{"formula": "Ge1 Se4 Sr2", "sg": "P21/m", "xc": "AM05", "cell volume per atom [Å³/atom]": 29, "observed": "Ge1 Se4 Sr2 (Ama2): volume 28.70 Å³/atom (diffraction)"}